Simulation summary

HSE06 hybrid DFT predicts that a two-dimensional structure of Si3H (Cl-terminated in place of the outermost H) has a theoretical lowest direct band-gap energy E_dir of 2.254 eV. r²SCAN0 gives a monoclinic Sc4AlGaN6(010) slab [C2/m] (thickness t = 13.8 Å) a theoretical lowest direct band-gap energy E_dir of 2.615 eV. PBE+D3(BJ) predicts that a two-dimensional structure of trigonal TiAsCl [P3m1] (1 ML) has a theoretical lowest direct band-gap energy E_dir of 0.910 eV. DFT-LDA gives an orthorhombic Sr2PdO3(010) slab [Immm] (thickness t = 7.9 Å) (remark: doubtful: the gap is so narrow that the bands may be crossed or inverted) a theoretical lowest direct band-gap energy E_dir of 0.023 eV. r2SCAN meta-GGA gives a monoclinic ordered Ga0.5Al0.5As0.5P0.5(010) slab [Cm] (thickness t = 17.7 Å) a theoretical lowest direct band-gap energy E_dir of 1.843 eV. PBEsol+D3 gives a rocksalt ZnO(001) slab [Fm-3m] (thickness t = 4.3 Å) a theoretical lowest direct band-gap energy E_dir of 2.681 eV. In experiments on bulk ZnO (P63mc), the band gap is 3.4 eV (0 K). HSE06@PBE gives an orthorhombic HfSnO4(100) slab [Cmmm] (thickness t = 13.5 Å) a theoretical lowest direct band-gap energy E_dir of 3.288 eV. HSE06@PBE predicts that a two-dimensional structure of rhombohedral Sn3SSe5 [R3] (2-layer slab) has a theoretical lowest direct band-gap energy E_dir of 1.525 eV. Experimentally, bulk Sn3SSe5 (alloy, P-3m1) has an optical gap of 1.41 eV (300 K, piezoreflectance). HSE06@PBE predicts that a B2 KCl(110) slab [Pm-3m] (thickness t = 13.6 Å) has a theoretical lowest direct band-gap energy E_dir of 5.472 eV. In experiments on bulk KCl (Fm-3m), the band gap is 8.7 eV (single crystal, direct). vdW-DF-C09 gives the (11-20) surface of Al2PAs [P3m1] (7.9 Å film) a theoretical lowest direct band-gap energy E_dir of 1.822 eV. GGA-PBE gives an orthorhombic ordered Si0.5Sn0.5(100) slab [Pmma] (H-terminated 16.6 Å slab) a theoretical lowest direct band-gap energy E_dir of 0.841 eV. PBE+D3(BJ) predicts that tetragonal BaCdPF [P4/nmm] has a theoretical lowest direct band-gap energy E_dir of 1.248 eV. PBE0@PBE gives an antifluorite Li2Se(111) slab [Fm-3m] (thickness t = 3.4 Å) a theoretical lowest direct band-gap energy E_dir of 4.615 eV. DFT-LDA predicts that a sheet of HfZrS4 [P2/m] (1 layer) has a theoretical lowest direct band-gap energy E_dir of 0.991 eV. HSE06 hybrid DFT predicts that a rocksalt PbSe(001) slab [Fm-3m] (thickness t = 9.2 Å) has a theoretical lowest direct band-gap energy E_dir of 1.188 eV. As measured, bulk PbSe (rocksalt, Fm-3m) has a smallest direct gap of 0.29 eV (300 K, direct). HSE06@PBE gives a 4H-SiC(10-10) slab (H-terminated 10.7 Å slab) a theoretical lowest direct band-gap energy E_dir of 3.576 eV. Experiment gives bulk SiC (cubic, F-43m) a smallest direct gap of 6.0 eV (300 K). rev-vdW-DF2 predicts that a sheet of GeS [R3m] (3 layers) has a theoretical lowest direct band-gap energy E_dir of 1.186 eV. When bulk GeS (Pnma) is measured, the smallest direct gap is 1.6 eV (single crystal, room-temperature absorption). HSE06@PBE predicts that a wurtzite GaP(11-20) slab [P6_3mc] (thickness t = 3.9 Å) has a theoretical lowest direct band-gap energy E_dir of 2.793 eV. As measured, GaP (P63mc) has a band gap of 2.19 eV (nanostructure, film, 10 K, photoluminescence excitation). HSE06@PBE predicts that the (10-10) surface of CsRbCl2 [P-3m1] (16.0 Å film) has a theoretical lowest direct band-gap energy E_dir of 5.889 eV. HSEsol gives the (001) surface of BaH2 [Pnma] (7.8 Å film) a theoretical lowest direct band-gap energy E_dir of 3.496 eV. HSE06 hybrid DFT gives a (001) slab of PbS (about 15 Å thick, with cadmium in place of the outermost lead) a theoretical lowest direct band-gap energy E_dir of 1.214 eV. r2SCAN meta-GGA gives a rhombohedral ordered Sc0.5In0.5N(11-20) slab [R-3m] (thickness t = 8.2 Å) a theoretical lowest direct band-gap energy E_dir of 0.296 eV. HSE06 hybrid DFT predicts that the (0001) surface of hexagonal LaCl3 [P63/m] (6.6 Å film) has a theoretical lowest direct band-gap energy E_dir of 5.413 eV. In experiments on bulk LaCl3 (P63/m), the band gap is 7.0 eV. PBE0@PBE gives rhombohedral NaHFCl [R3m] a theoretical lowest direct band-gap energy E_dir of 6.899 eV.